(0001)-oriented hexagonal gadolinium oxide surface, 11.7 Å film; GGA-PBEsol; maximum atom-resolved spin moment: 6.777 μB
CoV2O6 [C2/m]; GGA-PBEsol; maximum atom-resolved spin moment: 2.319 μB; vs measured: ordered moment = 4.77 μB (for Co, 4 K, neutron powder diffraction)
MnCdSSe [No. 160]; GGA-PBE (remark: not the ground state); maximum atom-resolved spin moment: 4.224 μB
ordered Hf$_{0.5}$Zr$_{0.5}$Se$_{2}$ [No. 119], neutral Hf vacancy (V$_\text{Hf}$), 30-atom cell; LDA; maximum atom-resolved spin moment: 0.000 μB
CrReO4 [P-43m]; LDA+U; maximum atom-resolved spin moment: 3.964 μB; vs measured: CrReO4 (C2/m): ordered moment = 1.91 μB (for Cr, 2 K, neutron powder diffraction)
Mn2Co2N [Cmmm]; HSE03; maximum atom-resolved spin moment: 2.848 μB
tantalum hemicarbide (Ta$_{2}$C), (10$\bar{1}$0) surface slab, about 8 Å thick, with V for the outermost Ta; GGA-PBEsol (remark: doubtful: differences from other cells or methods may come from unequal k-meshes, smearings or other settings); maximum atom-resolved spin moment: 0.802 μB
(110)-oriented Au$_{4}$Mn surface [No. 87], 13.7 Å film; GGA-PBEsol (remark: doubtful: the result may have an error that comes from the set-up or the analysis); maximum atom-resolved spin moment: 3.966 μB